AgBaCd₂Zn (I4mm) was studied in hybrid DFT (HSE06), where its wavenumber of the lowest-lying optical phonon at the Brillouin zone centre (negative if imaginary) equals 64.61 cm^-1.
NbS (P6₃/mmc) (initialized in the wurtzite phase) was studied in GFN1-xTB (tight binding), where its N(E) within ~0.2 eV of E_F equals 3.599 states/eV per atom and its mean Fermi velocity ⟨v_F⟩ equals 0.886 10⁵ m/s.
Within PET-MAD-S 1.6 (machine-learned potential), BaSiF6 (Fm-3m) is found to have a B_0 of 53 GPa.
Within hybrid DFT (HSE06), CMgSc₂ (R3̄m) (cell parameters taken from MgSc₂O) is found to have a wavenumber of the lowest-lying optical phonon at the Brillouin zone centre (negative if imaginary) of 120.6 cm^-1.
1T-HfS₂ (P3̄m1) (+3% strain along [11̄00], no Poisson relaxation) was studied in r2SCAN+D3(BJ), where its strain energy E_s equals 8.927 meV atom⁻¹ and its uniaxial stress (tension positive) equals 4.355 GPa.
TlHHfF6 (P1) was studied in DFT-PBEsol (remark: doubtful), where its atomic volume equals 18.2 Å3/atom.
Within DFT (r2SCAN), HfMo₄ (R3̄m) (remark: without LO-TO splitting) is found to have a highest phonon wavenumber at q = 0 (without LO–TO splitting) of 238 cm^-1.
Within hybrid DFT (HSE06), MnP-type PW (+3% (001) biaxial strain) is found to have a theoretical energy band gap of 0.00 eV. In experiments on unstrained PW (Pnma), the band gap is 0 eV (a metal, no gap).
CdPbSSe (R3m) was studied in HSE03, where its theoretical energy band gap equals 1.09 eV.
Within r2SCANh, HKS (Cmcm) is found to have a theoretical energy band gap of 4.32 eV.
Within SOGGA, CaO is found to have an atomic volume of 13.6 Å3/atom. In the lab, CaO (Fm-3m) shows a volume of 13.92 Å³/atom (300 K, diffraction).
AlCd₄ (Immm) (cell parameters taken from Mg₄Al) was studied in DFT (LDA), where its theoretical energy band gap equals 0.00 eV.
NZr₂ (I4₁/amd) (+3% (001) biaxial strain) was studied in HSEsol, where its theoretical energy band gap equals 0.00 eV.
Within DFT-PBEsol, B₂GaLa₂N₂Ni (P4̄m2) is found to have a stiffness matrix element C33 of 288.6 GPa, a stiffness matrix element C44 of 80.27 GPa, a Hill-averaged Poisson ratio of 0.273, a longitudinal wave speed c_L in a polycrystal of 6.082 km s⁻¹, a polycrystalline shear wave velocity of 3.401 km s⁻¹ and a θ_D from elastic constants of 475.7 K.
Within DFT-PBEsol, WCuAl4 (P4/mmm) is found to have a wavenumber of the lowest-lying optical phonon at the Brillouin zone centre (negative if imaginary) of 136.3 cm^-1, a phonon-limited basal-plane resistivity at 300 K of 22.97 μΩ·cm, a c-axis electron-phonon resistivity at 300 K of 21.06 μΩ·cm, an EPC constant λ of 0.378 and an electron MFP at 300 K of 7.514 nm.
AgInSe₂ (R3̄m) (uniaxially strained by +1.5% along [11̄00]) was studied in hybrid DFT (HSE06), where its atomic volume equals 23.1 Å3/atom. Experiment gives unstrained AgInSe2 (I-42d) a volume of 27.27 Å³/atom (diffraction).
Within SCAN, CoInNi₂Pd (P3m1) is found to have a net magnetic moment μ of 0.55 μ_B/atom.
ScTi2N3 (P-3m1) was studied in HISS+SOC, where its N(E) within ~0.2 eV of E_F equals 0.226 states/eV per atom.
Within DFT-PBEsol, Si₂TiZr₂ (P4/mbm) is found to have a stiffness matrix element C33 of 217.8 GPa, a stiffness matrix element C44 of 128.0 GPa, a Hill-averaged Poisson ratio of 0.225, a longitudinal wave speed c_L in a polycrystal of 7.102 km s⁻¹, a polycrystalline shear wave velocity of 4.228 km s⁻¹ and a θ_D from elastic constants of 539.4 K.
Within PBEsol+SOC, Be₂Cd₄STe₅ (P3m1) (remark: doubtful: it includes the strain energy of another functional's geometry) is found to have a formation energy per atom of -0.26 eV/atom.
Within DFT (r2SCAN), Ag₂Gd₃Ni (P4/mmm) is found to have a wavenumber of the lowest-lying optical phonon at the Brillouin zone centre (negative if imaginary) of 39.53 cm^-1.
Within PET-MAD-S 1.6 (machine-learned potential), Ge₃SiSn₄ (Pmm2) (strained +2.25% in shear between [001] and [100]) (remark: without LO-TO splitting) is found to have a highest phonon wavenumber at q = 0 (without LO–TO splitting) of 343 cm^-1.
Within DFT-PBEsol, Au₂IrZn₃Zr₃ (P6̄2m) is found to have a wavenumber of the lowest-lying optical phonon at the Brillouin zone centre (negative if imaginary) of 57.58 cm^-1, a phonon-limited basal-plane resistivity at 300 K of 111.4 μΩ·cm, a c-axis electron-phonon resistivity at 300 K of 31.56 μΩ·cm, an EPC constant λ of 0.606 and an electron MFP at 300 K of 3.884 nm.
AlAuHf (F4̄3m) was studied in DFT-PBEsol, where its effective mass of electrons equals 0.31 mₑ.
IrSrZn₂ (R3m) was studied in DFT (r2SCAN) (remark: without LO-TO splitting), where its highest phonon wavenumber at q = 0 (without LO–TO splitting) equals 227 cm^-1.
Hg3S2Se (Imm2) (on the lattice of Cd3S2Se) was studied in hybrid DFT (HSE06), where its theoretical energy band gap equals 0.17 eV.
Within DFT (LDA), GaAl4N5 (Imm2) (+1% uniaxial strain along [100], other dimensions held) is found to have a theoretical lowest direct band-gap energy E_dir of 3.204 eV.
Within MACE-MPA-0 (machine-learned potential), MoSi2-type PdTi₂ is found to have a formation energy per atom of -0.46 eV/atom.
Within DFT (LDA), Ba6MgZnO8 (R32) is found to have an atomic volume of 17.6 Å3/atom.
CaORu₂S₅ (Cm) was studied in DFT (r2SCAN), where its formation energy per atom equals -0.82 eV/atom.
Pb5SnTe6 (C2/m) (+2.25% biaxial strain in the (100) plane, other dimensions held) was studied in PET-MAD-S 1.6 (machine-learned potential), where its wavenumber of the lowest-lying optical phonon at the Brillouin zone centre (negative if imaginary) equals -40.87 cm^-1.
Within SevenNet-0 (machine-learned potential), CdCu₂Ru₂Zn₃ (Fmmm) (under biaxial strain of +2% in the (001) plane, other dimensions fixed) is found to have a wavenumber of the lowest-lying optical phonon at the Brillouin zone centre (negative if imaginary) of 37.99 cm^-1.